First-principles data

compound & space group & case & functional & V/N [A^3/atom] & experimental value \\
\hline
Hg3 La1 & Pm$\bar{3}$m & - & PBEsol & 26 & - \\
Na1 O4 V1 Y1 & I4mm & - & PBE & 12 & - \\
Pb1 S2 Sn1 & Pmm2 & - & LDA & 24 & - \\
In1 O4 P1 & Pnma & +2.4% uniaxial strain parallel to [010] & r²SCAN & 13 & unstrained In1 O4 P1 (Cmcm): volume 11.75 Å³/atom (diffraction) \\